DFT results

## Al3InN4 (P3m1), ε_[0001] = +1%, uniaxial
GGA-PBEsol results
mean atomic volume: 11.7 Å³ per atom

## osmium tetraphosphide (C222_1)
r²SCAN results
mean atomic volume: 15.6 Å³ per atom

## V2N (Pnnm)
GGA-PBEsol results
mean atomic volume: 10.1 Å³ per atom

## BeNaAs (P-6m2)
HSE results
mean atomic volume: 19.0 Å³ per atom
measured: BeNaAs (P63/mmc): volume 18.85 Å³/atom (diffraction)

## AuLiBa2As2 (P-6m2), +2% equibiaxial strain in (10-10)
r²SCAN results
mean atomic volume: 28.2 Å³ per atom

## GaAl2BAs4 (P3m1)
HSE results
mean atomic volume: 20.6 Å³ per atom

## BiLaRb2S4 (P2/m), under 4 GPa
r²SCAN+rVV10+SOC results
mean atomic volume: 27.2 Å³ per atom

## Cu2HfCa (P4/mmm)
PET-OMat-S (machine-learned potential) results
mean atomic volume: 19.4 Å³ per atom

## Hg2Cd3Te5 (I-4m2)
PET-OMat-S (machine-learned potential) results
mean atomic volume: 36.6 Å³ per atom

## AlGaCdSSe3 (P1), -1% equibiaxial strain in (001)
HSE results
mean atomic volume: 25.3 Å³ per atom

## GaMg2AgS4 (I-42m)
GGA-PBEsol results
mean atomic volume: 21.7 Å³ per atom

## AlAuZr4N2 (P-6m2)
MACE-MPA-0 (machine-learned potential) results
mean atomic volume: 16.6 Å³ per atom